Calculated properties

[PBEsol+SOC] ThCdNAs [R-3m]: computed band gap E_g = 0.28 eV
[DFT-HSE06] orthorhombic Ta3Fe3Ni3Al2Ga [Imm2, #44]: computed band gap E_g = 0.00 eV
[DFT-HSE06] RuNiCuGa [F-43m]: computed band gap E_g = 0.00 eV
[r2SCAN+rVV10] black orthorhombic cesium lead iodide, -1.6% [100] uniaxial strain: computed band gap E_g = 2.80 eV
[DFT-PBEsol] hexagonal Ni3Au2Bi [P-6m2, #187]: computed band gap E_g = 0.00 eV
[HSE03] tetragonal Rh2MgIn [P4/mmm, #123]: computed band gap E_g = 0.00 eV
[PBEsol+DMFT] TaMoSi2P2 [P4mm]: computed band gap E_g = 0.00 eV
[BEEF-vdW] monoclinic TiSiP2 [Pm, #6], lattice fixed to that of ZrSiP2: computed band gap E_g = 0.00 eV
[HISS] C49 titanium disilicide [Cmcm, #63], +2% (100) biaxial strain: computed band gap E_g = 0.00 eV; vs observed: unstrained TiSi2 (C49, Cmcm): band gap 0 eV (metallic, no gap)
[DFT (LDA)] trigonal NaLi2LaBi2 [P-3m1, #164]: computed band gap E_g = 0.28 eV
[DFT (LDA)] rhombohedral NaBi2TaO6 [R3, #146], (10-10) biaxial strain, ε_∥ = +3%, ε_⊥ = 0: computed band gap E_g = 3.07 eV
[evGW0@r2SCAN] tetragonal NaLiAg2HfS4 [P-42m, #111]: computed band gap E_g = 3.19 eV
[rSCAN] TiRu3RhAl3 [Amm2]: computed band gap E_g = 0.00 eV
[DD-r2SCANH] Ba2Ca2IBr7 [Cm], on the lattice of Sr2Ca2IBr7: computed band gap E_g = 6.27 eV
[HSE06+D3(BJ)] BiInSb2S6 [Cm]: computed band gap E_g = 1.37 eV
[DFT-HSE06] orthorhombic TiSi3C4 [Amm2, #38]: computed band gap E_g = 2.45 eV
[HISS] Hg3ZnSTe3 [R3m]: computed band gap E_g = 0.83 eV
[HISS+SOC] SrCaPtCu [F-43m], on the lattice of SrCaPtAu: computed band gap E_g = 0.00 eV
[DFT-HSE06] HfZrTa2Ge2 [I4mm], +1% uniaxial strain along [110]: computed band gap E_g = 0.00 eV
[DFT-HSE06] CdHg3S3Te [Pmn21]: computed band gap E_g = 0.68 eV
[vdW-DF-cx] KMgZnBO3Br2 [R3]: computed band gap E_g = 4.27 eV
[DD-RSH-CAM] rhombohedral Ir4As4TeSe3 [R3, #146]: computed band gap E_g = 1.65 eV
[HISS] cubic Sn6SiO8 [F-43m, #216], at 7.5 GPa: computed band gap E_g = 1.65 eV
[r2SCAN+D3(BJ)] tetragonal Cu2InGaSe4 [I-4, #82]: computed band gap E_g = 0.32 eV
[DFT-HSE06] tetragonal Mg2PbSiP4 [I-4, #82], lattice fixed to that of Mg2PbSiAs4: computed band gap E_g = 1.51 eV
[HSE06+D3(BJ)] trigonal Hf5S3Se5Te2 [P3m1, #156], +3% (0001) biaxial strain: computed band gap E_g = 0.39 eV
[r2SCAN+rVV10] monoclinic Re2S3Te [Pm, #6]: computed band gap E_g = 0.00 eV
[DFT-HSE06] hexagonal potassium antimonide: computed band gap E_g = 0.99 eV; vs observed: band gap 1.1 eV (α)
[DFT-HSE06] ZnIn2Te4 [I-4], on the lattice of CdIn2Te4: computed band gap E_g = 1.64 eV; vs observed: unstrained ZnIn2Te4 (I-4): band gap 1.4 eV (roughly, a direct gap, at an unstated temperature, by optical absorption)
[GW (G₀W₀@HSE06)] Sr2PbO4-type cadmium stannate, +1.5% [001] uniaxial strain: computed band gap E_g = 2.12 eV
[HSE06+D3(BJ)] rhombohedral SrGa2H6 [R3m, #160], lattice fixed to that of RaGa2H6: computed band gap E_g = 2.70 eV
[HSEsol] orthorhombic HfNi2Si2 [Fmmm, #69]: computed band gap E_g = 0.00 eV